{"compound": "B4 MgO", "system": "shear strain of +3% between the [11-20] and [1-100] directions", "method": "DFT (PBEsol)", "static relative permittivity": 6.1, "measured": "unstrained MgO (Fm-3m): static permittivity = 9.95"}
{"compound": "NiAs-type PtBi", "space_group": "P63/mmc", "method": "DFT (PBE)", "average volume per atom [A^3/atom]": 23.7, "measured": "volume = 22.13 Å³/atom (diffraction)"}
{"compound": "cobalt titanium oxide (CoTi2O4)", "space_group": "Fd-3m, cubic", "system": "fixed CoCr2O4 cell", "method": "DFT (r2SCAN)", "total magnetic moment per atom [μB/atom]": 0.15}
{"compound": "yttrium scandium nitride (YSc2N3)", "space_group": "I4/mmm, tetragonal", "system": "ε_biax = +2.4% in the (001) plane, all other strains zero", "method": "rev-vdW-DF2", "lowest Γ-point phonon frequency excluding acoustic modes (imaginary reported as negative) [cm^-1]": 94.15}
{"compound": "zincblende AlP", "space_group": "F-43m, cubic", "system": "under biaxial strain of +2.4% in the (110) plane", "method": "PET-MAD-S 1.6 (machine-learned potential)", "strain energy Es [meV atom⁻¹]": 12.20, "mean in-plane stress σ∥ (positive = tensile) [GPa]": 3.893}
{"compound": "CSi3", "space_group": "P3m1, trigonal", "method": "PET-MAD-S 1.6 (machine-learned potential)", "average volume per atom [A^3/atom]": 14.5}
{"compound": "GaSe", "system": "sheet, -0.8% biaxial strain in its plane", "method": "DFT (PBEsol)", "remark": "without LO-TO splitting", "highest-frequency Γ mode without LO–TO splitting [cm^-1]": 316}
{"compound": "beryllium selenide (BeSe)", "space_group": "P63/mmc, hexagonal", "method": "DFT (r2SCAN)", "average volume per atom [A^3/atom]": 14.8}
{"compound": "CaAuNiP2", "space_group": "I-4m2", "method": "DFT (PBEsol)", "formation enthalpy [eV per atom]": -0.61}
{"compound": "Sn2GeSiO8", "space_group": "Cmm2, orthorhombic", "system": "uniaxially strained by -4.5% along [001]", "method": "hybrid DFT (HSE06)", "calculated direct band gap [eV]": 3.733}
{"compound": "Hg3SSeTe", "space_group": "P3m1, trigonal", "method": "Stillinger-Weber (force field)", "average volume per atom [A^3/atom]": 28.7}
{"compound": "Ta3GeS4O", "space_group": "P-6m2, hexagonal", "method": "DFT (PBE)", "formation enthalpy [eV per atom]": -0.39}
{"compound": "mercury manganese fluoride (HgMnF4)", "space_group": "P-43m, cubic", "system": "fixed InMnF4 cell", "method": "revPBE", "total magnetic moment per atom [μB/atom]": 0.00}
{"compound": "ZnSiP2", "space_group": "I-42d, tetragonal", "system": "fixed ZnGeP2 cell", "method": "DFT (PBE)", "C13 [GPa]": 40.14, "C33 [GPa]": 114.8, "C44 [GPa]": 63.73, "νH": 0.186, "polycrystalline longitudinal elastic wave velocity vl [km/s]": 6.476, "polycrystalline shear wave velocity [km/s]": 4.021}
{"compound": "In2GaSb3", "space_group": "I-4m2", "method": "revPBE+D3", "remark": "without LO-TO splitting", "highest-frequency Γ mode without LO–TO splitting [cm^-1]": 206}
{"compound": "indium gallium sulfide (InGaS2)", "space_group": "P63mc, hexagonal", "system": "fixed InGaSe2 cell", "method": "PBE+D3(BJ)", "remark": "without LO-TO splitting", "highest-frequency Γ mode without LO–TO splitting [cm^-1]": 290}